Calculations on Cs2F5Pd (P4/mmm) with r²SCAN yield a maximum magnetic moment on an individual atom of 0.43 Bohr magnetons, a volume magnetization μ0M of 0.00 T and an energy advantage of parallel spin alignment over the best alternative arrangement of -50 meV per magnetic atom.
With r²SCAN+U, we obtain for B8Fe3MgO16 (C2) a maximum magnetic moment on an individual atom of 3.46 Bohr magnetons, a volume magnetization μ0M of 0.00 T and an energy advantage of parallel spin alignment over the best alternative arrangement of -5 meV per magnetic atom.
With r²SCAN, we obtain for La2FeWN5 (P4/mmm) a maximum magnetic moment on an individual atom of 2.27 Bohr magnetons, a volume magnetization μ0M of 0.00 T and an energy advantage of parallel spin alignment over the best alternative arrangement of -64 meV per magnetic atom.
In experiments on MnNiSi (phase not stated), the saturation moment per atom is 0.837 μB (4.2 K, at 21.6 kOe). With r²SCAN, we obtain for MnNiSi (F-43m) a maximum magnetic moment on an individual atom of 3.28 Bohr magnetons, a volume magnetization μ0M of 0.91 T, a magnitude of the spin polarization at the Fermi level of 21 % and an energy advantage of parallel spin alignment over the best alternative arrangement of 145.3 meV per magnetic atom.
As measured, La2NiMnO6 (P21/c) has a net moment of 0.495 μB/atom (roughly, at 5 K, from the saturation magnetisation, on a polycrystal). As measured, La2NiMnO6 (double perovskite) has an ordered moment of 3 μB (ceramic, for Mn, neutron diffraction). Calculations on La2NiMnO6 (P21/c) with r²SCAN yield a maximum magnetic moment on an individual atom of 2.63 Bohr magnetons, a volume magnetization μ0M of 0.50 T and an energy advantage of parallel spin alignment over the best alternative arrangement of 10 meV per magnetic atom.
Calculations on CuFeNa2O4 (P2_1/m) with r²SCAN yield a maximum magnetic moment on an individual atom of 3.90 Bohr magnetons, a volume magnetization μ0M of 0.00 T and an energy advantage of parallel spin alignment over the best alternative arrangement of -16 meV per magnetic atom.
With r²SCAN, we obtain for CeMg2Si2 (P4/mmm) a maximum magnetic moment on an individual atom of 0.92 Bohr magnetons, a volume magnetization μ0M of 0.00 T and a magnitude of the spin polarization at the Fermi level of 0.0 %.
Experimentally, MnNaO2 (C2/m) has an ordered moment of 2.92 μB (for Mn). Calculations on MnNaO2 (P2_1/c) with PBE yield a maximum magnetic moment on an individual atom of 3.03 Bohr magnetons, a volume magnetization μ0M of 0.00 T and an energy advantage of parallel spin alignment over the best alternative arrangement of -60 meV per magnetic atom.